| Compound | Space group | System | Functional | Remark | Result | measured |
|---|---|---|---|---|---|---|
| CuGeBiSe | R3m, no. 160 | - | GGA-PBEsol | - | density of states within about 0.2 eV of the Fermi energy 0.138 states/eV per atom | - |
| FePt2Zn | P4/mmm | - | r²SCAN | - | E_form -0.5 eV per atom | - |
| SbO2IF8 | P2_1/c, no. 14 | external pressure of 4 GPa | rVV10 | without LO-TO splitting | top zone-centre optical mode 753 1/cm | - |
| MnFe3Ni12 | P4/mmm, no. 123 | +1% [110] uniaxial strain, lateral dimensions fixed | HSE | - | density of states within about 0.4 eV of the Fermi energy 0.169 states/eV per atom; spin polarization near the Fermi level 17.97 %; maximum local spin moment 3.889 μ_B | - |
| Pd3Cu7 | C2/m, no. 12 | +2.4% axial strain in the [001] direction | MEAM (force field) | - | E_strain 2.675 meV/atom; σ (uniaxial, tension positive) 2.779 GPa | - |
| C14H8O2 | P21/c | at 0.5 GPa | r²SCAN | - | theoretical band-gap energy 2.3 eV | - |
| Cd2Sn3O8 | C2/m, no. 12 | - | SevenNet-l3i5 (machine-learned potential) | - | E_form -1.5 eV per atom | - |
| Lu2Si2O7 (lutetium disilicate) | C2/m, no. 12 | - | GGA-PBEsol | - | shear modulus (VRH average) 65.49 GPa; Young's modulus E in the Hill approximation 172.1 GPa; ν (Hill average) 0.314; longitudinal sound velocity vl (polycrystalline) 6.223 km/s; polycrystalline transverse sound velocity 3.243 km/s | Young's modulus = 178 GPa |
| MnTiF6 | R-3 | - | r²SCAN | - | elastic constant C44 35.67 GPa; maximum local spin moment 4.392 μ_B; ν (Hill average) -0.009; longitudinal sound velocity vl (polycrystalline) 3.675 km/s; polycrystalline transverse sound velocity 2.610 km/s; Debye temperature ΘD from the average sound velocity 351.1 K | - |
| Pd4Ag2MgZn | P4/mmm, no. 123 | - | GGA-PBEsol | - | V/N 15 Å^3/atom | - |
| Li2Nb2SeTe3 | P3m1, no. 156 | external pressure of 4 GPa | r²SCAN | - | compression modulus 75 GPa | - |
| Y2Ag2Al3 | C2/m, no. 12 | - | r²SCAN | - | E_form -0.4 eV per atom | - |
| Sr2Pt6Sn | C2/m, no. 12 | in the unit cell of Sr2Ni6Sn | SOGGA11 | - | density of states within about 0.2 eV of the Fermi energy 0.363 states/eV per atom | - |
| MnFe14Al | Cmmm, no. 65 | - | GGA-PBEsol | - | maximum first-shell bond length around aluminum 2.800 Å | - |
| Hf2CoCu3Al2 | P3m1 | +1.6% uniaxial strain along [11-20], other dimensions held | r2SCAN+rVV10 | - | density of states within about 0.2 eV of the Fermi energy 0.486 states/eV per atom; E_strain 3.151 meV/atom; σ (uniaxial, tension positive) 4.207 GPa | - |
| N (elemental nitrogen) | P6_3/mmc, no. 194 | - | HSE06+D3 | - | theoretical minimum direct energy gap 9.334 eV; ΔE (vs. R-3c phase) 5.54 meV/atom | N2 (Pa-3): optical gap = 8.5 eV (film, 6 K, VUV absorption) |
| K6ZnCdH10 | I-42m | - | HSE06@PBE | - | theoretical minimum direct energy gap 4.716 eV | - |
| BS (boron monosulfide) | P-3m1, no. 164 | - | HSE06+D3 | - | compression modulus 53 GPa | BS (rhombohedral r-BS, R-3m): bulk modulus = 42.2 GPa (powder, 300 K, synchrotron X-ray diffraction in diamond anvil cell) |
| LaScAl2O6 | P-3m1, no. 164 | - | HSE | - | E_form -3.3 eV per atom | - |
| Ni3AgCuGa3 | Pmm2, no. 25 | - | HSE | - | density of states within about 0.2 eV of the Fermi energy 0.268 states/eV per atom | - |
| BaSrLa2N2O2 | R3m, no. 160 | R3m ordering, 20% unlike pairs | HSE | - | energy relative to the R3m ordering with 40% unlike pairs 0.782 meV/atom | - |
| GaAlSb2 | Pmm2 | - | HSE | - | theoretical minimum direct energy gap 1.264 eV | - |
| Ba3SrPo4 | Pm-3m, no. 221 | - | PET-MAD-S 1.6 (machine-learned potential) | - | longitudinal sound velocity vl (polycrystalline) 2.905 km/s; polycrystalline transverse sound velocity 1.633 km/s; Debye temperature ΘD from the average sound velocity 152.9 K | - |
| L12 Fe3Ga | - | -1.5% axial strain in the [111] direction | GGA-PBEsol | - | lattice parameter along the a axis 3.588 Å; volumetric mass density 8.529 g/cm3; mean NN distance 2.522 Å; d_min(Ga–first shell) 2.522 Å; maximum first-shell bond length around gallium 2.553 Å; average strain perpendicular to the loading direction 0.330 % | unstrained Fe3Ga (Pm-3m): a = 3.679 Å (diffraction) |